LiLuTi<sub>2</sub>O<sub>6</sub> (space group R3, No. 146) was studied in HSE06 hybrid DFT, where its formation energy per atom equals -3.2 eV per atom.
Within r2SCAN meta-GGA, hexagonal MnCoGe is found to have a maximum magnetic moment on an individual atom of 3.59 Bohr magnetons and an unsigned degree of spin polarisation at E<sub>F</sub> of 0.0 %. Experiment gives it an ordered moment of 2.4 μB (hexagonal Ni2In-type, for Mn, NMR).
Within phonons alone in r²SCAN, at 300 K, LiNi<sub>2</sub>Ge<sub>2</sub> (space group P-3m1, No. 164) is found to have an electron mean free path λ at 300 K (r2SCAN) of 13.9 nm.
Within a calculation of effective masses (r²SCAN on HSE06's structure, without spin-orbit coupling), Rb<sub>4</sub>ZnSbCl<sub>3</sub> (space group Pmn2<sub>1</sub>, No. 31) (remark: or more) is found to have a maximum eigenvalue of the hole effective-mass tensor of 50 m0.
Au1 Li5 N2 (space group P-3m1) was studied in HSE06 hybrid DFT, where its calculated lowest direct bandgap equals 1.61 eV.
C4 Ca1 Lu1 (space group C2/m) was studied in r2SCAN meta-GGA, where its photon-energy span of the optically clear window above the lowest-lying plasmon mode equals 1.09 eV, its hyperbolic bandwidth equals 0.56 eV, its chroma equals 64, its L* value equals 77, its colour coordinate a* equals 5 and its CIE 1976 colour parameter b* equals 64.
Within r2SCAN meta-GGA, YNiAlSi (space group Cmcm, No. 63) is found to have a calculated E<sub>g</sub> of 0.0 eV.
Within r²SCAN+rVV10, AgCNO (space group Cmcm, No. 63) (remark: without LO-TO splitting) is found to have an ω<sub>max</sub>(Γ) of 2175 cm⁻¹.
Within r2SCAN meta-GGA, MgRuB<sub>2</sub> (space group Pnma, No. 62) is found to have a calculated E<sub>g</sub> of 0.0 eV.
LiAg<sub>3</sub>Br<sub>4</sub> (space group Pm-3m, No. 221) was studied in r²SCAN+rVV10, where its net spin moment equals 0.0 μB/atom.
Within r2SCAN meta-GGA, RuZn (space group Pm-3m, No. 221) is found to have a net spin moment of 0.6 μB/atom.
Within r²SCAN+rVV10, Li2SnSe3 (space group Cc) is found to have a static ε<sub>r</sub> of 8.
Within r2SCAN meta-GGA, AgAlSe<sub>2</sub> (silver aluminium diselenide) (space group P-4m2, No. 115) is found to have a net spin moment of 0.0 μB/atom.
NbSbO<sub>4</sub> (space group C2/c, No. 15) was studied in a calculation of effective masses (r²SCAN on HSE06's structure, without spin-orbit coupling), where its smallest principal effective mass of holes equals 0.30 m0, its maximum eigenvalue of the hole effective-mass tensor equals 2.39 m0, its separation ΔE between the top valence band and the next lower band at the hole band edge equals 0.62 eV, its minimum energy separation to the next conduction band for states near the CBM equals 0.40 eV and its minimum splitting between the top two valence bands near the VBM equals 0.52 eV.
Within r2SCAN meta-GGA, rock-salt ZrN (space group Fm-3m) is found to have a formation energy per atom of -1.9 eV per atom. When ZrN (Fm-3m) is measured, the formation enthalpy is -365.5 kJ/mol (298 K).
VMoRuGa (space group F-43m, No. 216) (wavelength: 633, thickness: 10) was studied in DFT (PBEsol), where its chroma equals 11, its solar absorptance of a flat surface equals 38 %, its daylight transmittance at a film thickness of 10 nm equals 11 %, its hyperbolic bandwidth equals 0.00 eV, its difference in reflectivity between polarization directions at a wavelength of 633 nm equals 0 points and its mean absorption cross section per unit volume of a small sphere in water at wavelengths from 400 to 700 nm equals 6.6 μm² per μm³.
PtGe<sub>2</sub> (platinum digermanide) (space group Pnnm, No. 58) was studied in r2SCAN meta-GGA, where its solar absorptance of a flat surface equals 50 %, its −Re(ε)/Im(ε) at a wavelength of 300 nm equals 0.32, its reflectivity at 300 nm equals 60 %, its daylight transmittance at a film thickness of 10 nm equals 28 %, its difference in reflectivity between polarization directions at a wavelength of 300 nm equals 14 points and its second-largest principal plasma energy ħω_p as a fraction of the largest equals 0.75.
Hf<sub>2</sub>CoCuSn<sub>2</sub> (space group P-4m2, No. 115) (element: Sn) was studied in r²SCAN, harmonic, where its lowest zone-centre optical mode frequency calculated with r2SCAN (negative if imaginary) equals 86 cm⁻¹, its highest Γ-point phonon frequency without LO-TO splitting (r2SCAN) equals 253 cm⁻¹, its minimum r2SCAN phonon frequency at cell-doubling zone-boundary points (negative if imaginary) equals 63 cm⁻¹, its softest unstable phonon frequency calculated with the r2SCAN functional (negative, or 0 if there is none) equals 0 cm⁻¹, its r²SCAN maximum phonon frequency ω<sub>max</sub> equals 277 cm⁻¹ and its mean vibrational frequency from the r²SCAN functional equals 160 cm⁻¹.
Within DFT (PBEsol), NaBaAu4 (space group P6/mmm) is found to have an Allen–Dynes logarithmic average frequency of 6.5 meV and a product λ⟨ω²⟩ of EPC constant and mean square phonon frequency of 20 meV².
Within r2SCAN meta-GGA, SrFeAsH (space group P4/nmm, No. 129) is found to have a volume per atom of 18 A^3/atom.
Li2CuTaO4 (space group P2/c) was studied in r2SCAN meta-GGA, where its volume per atom equals 10 A^3/atom.
Within r2SCAN meta-GGA, TaPtTl (space group F-43m, No. 216) (remark: without LO-TO splitting) is found to have an ω<sub>max</sub>(Γ) of 168 cm⁻¹.
Within r2SCAN meta-GGA, Sc<sub>2</sub>PdPt (space group Amm2, No. 38) is found to have a hyperbolic bandwidth of 0.00 eV, a chroma of 4, a L* value of 76, a colour coordinate a* of -1, a CIE 1976 colour parameter b* of 4 and a smallest principal value of ħω_p of 3.37 eV.
Within r2SCAN meta-GGA, TiPdP (space group Pnma) (remark: the magnetic order is undecided) is found to have a maximum magnetic moment on an individual atom of 0.58 Bohr magnetons, a saturation magnetic polarisation J<sub>s</sub> of 0.22 T, an unsigned degree of spin polarisation at E<sub>F</sub> of 9 % and an E(lowest non-FM order) − E(FM) of 1 meV per magnetic atom.
Bi<sub>2</sub>Cu<sub>2</sub>HgS<sub>5</sub> (space group R3m, No. 160) was studied in r²SCAN+rVV10, where its volume per atom equals 22 A^3/atom.
AgBr (silver monobromide) (space group Cmcm, No. 63) was studied in r2SCAN meta-GGA, where its formation energy per atom equals -0.4 eV per atom. Experiment gives AgBr (cubic, Fm-3m) a formation enthalpy of -99.5 kJ/mol (293 K).
PdSeF (space group P4<sub>2</sub>/mmc, No. 131) was studied in r²SCAN+rVV10, where its volume per atom equals 20 A^3/atom.
Within DFT-LDA, NaSnO(PO4) (space group C2/c) is found to have a net spin moment of 0.0 μB/atom.
Within HSE06+D3, ZnIn<sub>2</sub>Se<sub>4</sub> (zinc indium selenide) (space group P6<sub>3</sub>mc, No. 186) is found to have a formation energy per atom of -0.6 eV per atom.
Within DFT (PBEsol), Ac<sub>2</sub>HgCdGa<sub>6</sub> (space group P-4m2, No. 115) is found to have a net spin moment of 0.0 μB/atom.
Hf<sub>2</sub>SeBr<sub>5</sub> (space group Amm2, No. 38) was studied in r²SCAN+rVV10, where its maximum magnetic moment on an individual atom equals 0.06 Bohr magnetons, its saturation magnetic polarisation J<sub>s</sub> equals 0.01 T, its unsigned degree of spin polarisation at E<sub>F</sub> equals 7 % and its E(lowest non-FM order) − E(FM) equals 4 meV per magnetic atom.
AlNbO<sub>3</sub> (space group P-6m2, No. 187) was studied in r2SCAN meta-GGA, where its formation energy per atom equals -2.9 eV per atom.